With LDA, we obtain for GaIn (space group #221) a volume of 21.6 Å^3/atom.

Calculations on CsCl-type LiAu (space group Pm-3m) (+1% biaxial strain in the (111) plane) with PW91 yield a volume of 15.7 Å^3/atom.

Calculations on RuO2 (space group P42/mnm) with GFN1-xTB (tight binding) yield a volume of 10.6 Å^3/atom. Measurements on it find a volume of 10.45 Å³/atom (diffraction).

Calculations on Al2NP (space group P3m1) (at 10 GPa) with PBE+D3 yield a volume of 13.9 Å^3/atom.

With GGA-PBE, we obtain for HfSiGe2 (space group #156) a volume of 25.2 Å^3/atom.

Calculations on wurtzite gallium antimonide (space group #186) (+1.2% biaxial strain in the (0001) plane) with GGA-PBEsol yield a volume of 29.1 Å^3/atom.

Calculations on AlRhCu (space group #47) with PET-OMat-S (machine-learned potential) yield a volume of 16.2 Å^3/atom.

Calculations on Mo9NiSi6 (space group I-42m) with GGA-PBE yield a volume of 14.1 Å^3/atom.

Calculations on Li3Ag (space group Fm-3m) with vdW-DF2 yield a volume of 16.8 Å^3/atom.

Calculations on Pb2NbSnO6 (space group I4/m) with WC yield a volume of 14.0 Å^3/atom.

Calculations on Sn3Ga3Au2Ir2 (space group #6) with PET-MAD-S 1.6 (machine-learned potential) yield a volume of 19.6 Å^3/atom.

Calculations on β-Li2SO4 (space group P21/c) with GGA-PBEsol yield a volume of 11.8 Å^3/atom. Experimentally, Li2SO4 (P21/c) has a volume of 11.70 Å³/atom (diffraction).